Simulation summary

1. LaPt$_3$ [No. 221]: r²SCAN calculated VBM–CBM gap 0.0 eV
2. ordered Mg$_{0.25}$Cd$_{0.25}$Zn$_{0.5}$Te [No. 121]: DD-RSH-CAM with spin-orbit coupling calculated VBM–CBM gap 2.4 eV
3. SrAcAl [No. 194]: r²SCAN E$_{form}$ -0.2 eV atom⁻¹
4. Ca3Ga2O6 [Pmc21]: HSE calculated VBM–CBM gap 4.2 eV
5. Lu2MgSe4 [Fd-3m]: HSE calculated VBM–CBM gap 2.3 eV
6. BaPdBi [No. 187]: r²SCAN net spin moment 0.0 μ_B/atom
7. Sr$_2$AgGe$_2$ [No. 12], neutral V$_{Sr}$ center, Sr-rich chemical potentials: r²SCAN defect formation enthalpy ΔH$_f$ 2.9 eV
8. Mg$_2$CdTe$_3$ [No. 9]: r2SCAN+rVV10 volume 34 Å³ per atom
9. Hf$_6$C$_5$O [No. 12]: r²SCAN degree of elongation of the equilibrium particle shape 1, degree of flatness of the equilibrium particle shape 1.001, area-averaged γ of the equilibrium crystal shape (ECS) 1.80 J m-2, formation energy of a 5 nm nanoparticle -1.214 eV atom⁻¹, equilibrium morphology sphericity 0.81
10. calcium tantalum gallium silicate [No. 150]: r²SCAN volume 12 Å³ per atom; vs experiment: volume = 12.34 Å³/atom (293 K, diffraction)
11. Ag2GeTe2Se [Cmc21], interstitial C: r2SCAN+rVV10, against HSE06's band edges defect acceptor level above the valence band edge 0.37 eV, energy separation between the deepest defect level and the nearest band edge 0.22 eV
12. K$_6$OI$_4$ [No. 167]: DD-r2SCANH with spin-orbit coupling DD-r²SCANH direct–fundamental gap difference E$_g$,dir − E$_g$ 0.00 eV
13. arsenopyrite-type RuSbS, light: sun, lifetime: 1, gap: G0W0, bands: semilocal: AMSET (on r2SCAN's bands) electron mobility in the cell 28.6 cm²/Vs, hole mobility in the cell 98.1 cm²/Vs
14. mitrofanovite Pt$_3$Te$_4$: r2SCAN+rVV10 net spin moment 0.0 μ_B/atom
15. BaSrMo2O6 [Fm-3m]: r²SCAN G 93 GPa, Young's modulus of elasticity 239 GPa
16. Mo$_4$N$_3$(001) slab [No. 139]: r²SCAN (remark: perhaps lowered by a distortion) E$_{surf}$ 1.2 J m-2